Calculated properties

## Hf3Zr3C2N2 in R-3, no. 148, 2/2 superlattice
PET-OMat-S (machine-learned potential) results
bulk modulus: 186 GPa

## GeBi2SeTe3, isolated sheet, parallel-stacked bilayer, Se on top of Bi
r²SCAN+rVV10 results
remark: doubtful
work function: 4.1 eV

## Ga4PAsBi2 in Cm, no. 8
DFT-PBEsol results
calculated band gap: 0.0 eV

## Ga2SeS, isolated sheet
r²SCAN+D3(BJ) results
remark: doubtful
ionization potential: 6.2 eV

## Ta2W2GeSi7 in Imm2, no. 44, 1/1 superlattice
DFT (r2SCAN) results
density: 9.770 g/cm³
mean distance to the nearest neighbour: 2.633 Å
lattice constant a: 4.610 Å
lattice constant b: 9.209 Å
lattice constant c: 7.998 Å
mean distance from W to its 10 nearest neighbours: 2.661 Å

## Mg2SeS in P4/mmm, 1 + 1 superlattice
PBE0@PBE results
calculated band gap: 3.8 eV

## 2H-WSSe
DFT-PBEsol results
calculated band gap: 0.8 eV
experimental value: WSSe (P3m1): optical gap = 1.9 eV (film, 1 layer, 0 K, photoluminescence)

## tin ditelluride, isolated sheet, untwisted bilayer, Te over a subsurface Te site of the other layer
r²SCAN+D3(BJ) results
calculated band gap: 0.0 eV

## TiNbRu2 in P4/mmm, no. 123
DFT-PBEsol results
formation energy: -0.5 eV per atom

## Li2TaNbO6 in R3, no. 146, 1/1 superlattice
RPBE results
hole mass (harmonic mean over directions): 2.086 m_e

## SnBiSbTe4, isolated sheet, bilayer, 180° twist, Te above subsurface Te
HSE06@PBE results
remark: doubtful
ionization potential: 4.8 eV

## Zn4Se2TeS in Pm, no. 6, 1/1 superlattice
WC results
calculated band gap: 0.7 eV

## CuPt-ordered Ga2PAs
DFT-PBEsol results
calculated band gap: 1.0 eV
experimental value: Ga2PAs (alloy, F-43m): band gap = 2.0 eV (300 K)

## 1T-HfS2 in P-3m1
PET-OMat-S+D3(BJ) (machine-learned potential) results
volume: 21 Å³ per atom

## TiNbCuRuAl4 in P-4m2, no. 115, 2/2 superlattice
PET-OMAD-S (machine-learned potential) results
elastic constant C44: 35.32 GPa

## In2GaAs3 in I-4m2, no. 119
DFT (LDA) results
volume: 26 Å³ per atom

## CrFe in Pm-3m, no. 221, 1/1 superlattice
MEAM (force field) results
volume: 12 Å³ per atom

## RuPtNi2Si4 in Pm, no. 6, 2/2 superlattice
PET-OMat-S (machine-learned potential) results
formation energy: -0.5 eV per atom

## BaSrZnMoO6 in R-3m, no. 166, 2/2 superlattice
HSE06@PBE results
calculated band gap: 4.0 eV

## B2 MgLi in Pm-3m
DFT-PBEsol results
volume: 20 Å³ per atom

## Na2Bi2S3Se in Imm2
DFT-PBE results
volume: 25 Å³ per atom

## GaBiSb2Se6 in P1, 1 + 1 superlattice
MACE-MPA-0 (machine-learned potential) results
volume: 33 Å³ per atom

## tin disulfide, isolated sheet, two monolayers stacked with a 180° twist, sulfur above sulfur
r²SCAN+D3(BJ) results
calculated smallest direct gap: 2.119 eV

## HfGeSi2O8 in Imm2, no. 44, 1/1 superlattice
DFT-PBE results
hole mass (harmonic mean over directions): 1.540 m_e